DFT results

[r2SCAN meta-GGA] TiPtGe (P4/nmm), biaxial ε∥ = +1.5%, (001) plane: density of states within about 0.2 eV of the Fermi level = 0.314 states/eV per atom, energy relative to the unstrained cell = 5.140 meV/atom, mean in-plane stress, positive in tension = 3.076 GPa
[PET-OMat-S (machine-learned potential)] PdAuCu3In (P3m1): formation energy = -0.1 eV per atom
[r2SCAN meta-GGA] Rb2LaBiS4 (P2/m), under 1 GPa pressure: volume = 29 Å³ per atom
[N12] BaHg4Sb2 (C2/m): formation energy = -0.2 eV per atom
[DFT (PBEsol)] MnAl12 (Im-3), under 20 GPa pressure: density of states within about 0.4 eV of the Fermi level = 0.238 states/eV per atom
[DFT (PBEsol)] TiNb2Ru4Al (R-3m): elastic constant C33 = 388.1 GPa, elastic constant C44 = 118.8 GPa, Poisson's ratio (Hill average) = 0.300, longitudinal speed of sound in a polycrystal = 6.496 km/s, transverse speed of sound in a polycrystal = 3.470 km/s, elastic Debye temperature = 472.4 K
[r2SCAN meta-GGA] Ba2TiTaO6 (Fm-3m), at 4.5 GPa: density of states within about 0.2 eV of the Fermi level = 0.215 states/eV per atom
[r2SCAN meta-GGA] Sr3GeO (Pnma), biaxial ε∥ = +0.75%, (001) plane: longest distance from O to its first shell of neighbours = 2.587 Å, strain normal to the (001) plane = -0.474 %
[r2SCAN meta-GGA] titanium monoselenide (TiSe) (Pnma): longest distance from Ti to its first shell of neighbours = 2.963 Å
[DFT (PBEsol)] LaVMnP2 (I-4m2): density of states within about 0.2 eV of the Fermi level = 0.813 states/eV per atom, spin polarisation near the Fermi level = 25.06 %, largest spin moment on one atom = 1.789 μB, magnetocrystalline anisotropy (positive for an easy axis) = 0.040 meV/atom, magnetocrystalline anisotropy per volume (positive for an easy axis) = 0.385 MJ/m³, orbital moment of the most magnetic element = 0.024 μB
[r2SCAN meta-GGA] VMoNi8 (P4/m), under uniaxial strain of -0.8% in the [100] direction: density of states within about 0.2 eV of the Fermi level = 1.119 states/eV per atom, energy relative to the unstrained cell = 0.441 meV/atom, uniaxial stress, positive in tension = -1.394 GPa
[DFT (PBEsol)] Mn5CoNi (R3m): formation energy = 0.0 eV per atom
[PET-OMAD-S (machine-learned potential)] Ta2V2C3 (R3m): elastic constant C44 = 19.11 GPa, Poisson's ratio (Hill average) = 0.394
[rVV10] C11H17NO3 (P1), under uniaxial strain of -0.75% in the [001] direction: volume = 8 Å³ per atom; vs observed: unstrained C11H17NO3 (P1): volume 8.79 Å³/atom (150 K, diffraction)
[B3PW91] Rb2TlCl5 (I4mm), fixed Cs2TlCl5 cell: calculated band gap = 3.9 eV
[SCAN] MgCdZn4Te6 (P3m1): hole mass (harmonic mean over directions) = 0.308 m_e
[LDA (VWN)] PdNi2Zn (P4/mmm): magnetic moment = 0.2 μB per atom
[r2SCAN meta-GGA] Co6Ge5Al (Cmmm): density = 8.623 g/cm³, mean distance to the nearest neighbour = 2.475 Å, lattice constant a = 4.045 Å, lattice constant b = 12.29 Å, lattice constant c = 5.763 Å, mean distance from the Ge site to its 8 nearest neighbours = 2.491 Å
[PBEsol+DMFT] TiTaFeCo (F-43m): largest lasting moment of a d shell in the paramagnet = 0.601 μB, largest instantaneous moment of a d shell = 1.749 μB, mass enhancement of the quasiparticles = 1.775
[HSE06 hybrid DFT] BaAg2ZnSb (Imm2): calculated band gap = 0.0 eV
[WC] SrCu (P6_3/mmc): calculated band gap = 0.0 eV
[r²SCAN+D3(BJ)] Al2NP (R3m), biaxial ε∥ = +0.8%, (10-10) plane: energy relative to the unstrained cell = 1.541 meV/atom, mean in-plane stress, positive in tension = 2.184 GPa
[HSE06 hybrid DFT] La3Ir7Pd2 (R-3m): volume = 18 Å³ per atom
[DFT (PBEsol)] Hf4Mo (Fmmm): volume = 20 Å³ per atom